BaSe3 (P-421m), -3% uniaxial strain along [100]
functional: DFT (LDA)
energy relative to the unstrained cell: 3.404 meV/atom
uniaxial stress, positive in tension: -1.346 GPa

LiMgCl2 (P4/mmm), at 10 GPa
functional: DFT-PBEsol
density of states within about 0.2 eV of the Fermi level: 0.428 states/eV per atom
mean Fermi velocity: 4.243 10⁵ m/s
elastic constant C11: 156.6 GPa
elastic constant C12: 49.19 GPa
elastic constant C13: 9.58 GPa
elastic constant C33: 136.9 GPa

AlGa3In2Sb6 (P3m1)
functional: r²SCAN+rVV10
formation energy: -0.17 eV/atom

SiSn (R-3m)
functional: HSE06@PBE
calculated smallest direct gap: 0.946 eV

ZnO (P4_2/mnm)
functional: BLYP
volume: 13.3 Å³/atom
measured: ZnO (P63mc): volume = 11.80 Å³/atom (diffraction)

NiPt3GeSi3 (Pm)
functional: DFT-r2SCAN
density of states within about 0.2 eV of the Fermi level: 0.264 states/eV per atom

Hf2Zn (I4/mmm)
functional: PET-MAD-S 1.6 (machine-learned potential)
elastic constant C44: 86.71 GPa
Poisson's ratio (Hill average): 0.316
longitudinal speed of sound in a polycrystal: 3.694 km/s
transverse speed of sound in a polycrystal: 1.916 km/s
elastic Debye temperature: 237.5 K

Co2SSe (P4mm)
functional: DFT (LDA)
density of states within about 0.2 eV of the Fermi level: 1.115 states/eV per atom
mean Fermi velocity: 2.294 10⁵ m/s
largest spin moment on one atom: 0.005 μB
spin polarisation near the Fermi level: 20.83 %

PbSi4C2Ge3 (R3m), -2.4% biaxial strain in the (0001) plane
functional: rev-vdW-DF2
strain normal to the (0001) plane: 1.115 %

Nb2TaCN2 (P-6m2), +4.5% biaxial strain in the (0001) plane
functional: DFT-PBEsol
strain normal to the (0001) plane: -1.288 %

HfSiC2 (P3m1), -0.5% biaxial strain in the (11-20) plane
functional: DFT-PBE
strain normal to the (11-20) plane: 0.351 %

MoW3O12 (P4), -1% biaxial strain in the (100) plane
functional: DFT-PBEsol
calculated smallest direct gap: 0.778 eV

VW2 (Fmmm), -1.6% biaxial strain in the (001) plane
functional: RPBE
density of states within about 0.2 eV of the Fermi level: 0.586 states/eV per atom
mean Fermi velocity: 5.882 10⁵ m/s
energy relative to the unstrained cell: 11.11 meV/atom
mean in-plane stress, positive in tension: -7.249 GPa

AlScN2 (P4/mmm), at 3 GPa
functional: GLLB-SC
calculated smallest direct gap: 2.284 eV

ZrHfSe4, 2D sheet, +2% biaxial strain in its plane
functional: DFT-PBEsol
mean distance to the nearest neighbour: 2.672 Å
height between the outermost atoms: 3.086 Å
shortest distance from Se to its first shell of neighbours: 2.666 Å
longest distance from Se to its first shell of neighbours: 2.693 Å

Re2ZrHfSi2 (Amm2)
functional: optB86b-vdW
density of states within about 0.4 eV of the Fermi level: 0.258 states/eV per atom

ScAlO3 (R3c)
functional: DFT-PBEsol
lattice constant a: 5.070 Å
lattice constant c: 13.14 Å
density: 4.085 g/cm³
mean distance to the nearest neighbour: 1.913 Å
shortest distance from Sc to its first shell of neighbours: 2.057 Å
longest distance from Sc to its first shell of neighbours: 2.195 Å
measured: ScAlO3 (perovskite, Pnma): density = 4.28 g/cm³

NiCoMn2Ge2 (P-6m2), -1% biaxial strain in the (0001) plane
functional: DFT-PBEsol
volume: 11.8 Å³/atom

WVN2 (Imm2), +0.8% uniaxial strain along [001]
functional: r²SCAN+rVV10
density of states within about 0.2 eV of the Fermi level: 0.524 states/eV per atom
mean Fermi velocity: 3.861 10⁵ m/s

Cs2Te (Fm-3m)
functional: DFT (LDA)
calculated band gap: 1.87 eV
measured: Cs2Te (Pnma): band gap = 3.3 eV

anti-CdI2-type Ti2O, -1.5% biaxial strain in the (0001) plane
functional: GFN1-xTB (tight binding)
density of states within about 0.2 eV of the Fermi level: 2.019 states/eV per atom
mean Fermi velocity: 0.788 10⁵ m/s
energy relative to the unstrained cell: 5.027 meV/atom
mean in-plane stress, positive in tension: -4.370 GPa

HfTiGe2 (Amm2), +3% shear strain between [001] and [100]
functional: DFT-PBE
density of states within about 0.2 eV of the Fermi level: 0.472 states/eV per atom
mean Fermi velocity: 3.878 10⁵ m/s

BiSnAu10 (C2)
functional: MACE-MPA-0 (machine-learned potential)
shear modulus (Hill average): 9.63 GPa
Young's modulus (Hill average): 28.02 GPa

WSe2, 2D sheet
functional: DFT-HSE06
calculated smallest direct gap: 2.200 eV

Pb4ZnSnTe6 (P-3m1)
functional: MACE-MPA-0 (machine-learned potential)
remark: without LO-TO splitting
highest zone-center phonon frequency: 138 cm-1

BaSnTi2O6 (Imm2)
functional: DFT-r2SCAN
mean electron effective mass: 0.94 m_e

GaSc4N5 (R-3m)
functional: PET-OMAD-S (machine-learned potential)
volume: 10.8 Å³/atom

BiSb (P4/mmm), started as P4/mmm
functional: DFT-r2SCAN
remark: doubtful
mean Fermi velocity: 13.27 10⁵ m/s

HfSi4C5 (P3m1)
functional: DFT-PBE
volume: 11.7 Å³/atom

ZrGa2-type Al2Ti, +2.4% uniaxial strain along [100]
functional: PET-OMat-S (machine-learned potential)
energy relative to the unstrained cell: 4.094 meV/atom
uniaxial stress, positive in tension: 3.414 GPa

YP2 (P6/mmm)
functional: DFT-PBE
remark: doubtful: it includes the strain energy of another functional's geometry
formation energy: -0.74 eV/atom

SnSb2Te4, sheet, -1.2% biaxial strain in its plane
functional: DFT-PBE
ionization energy: 4.78 eV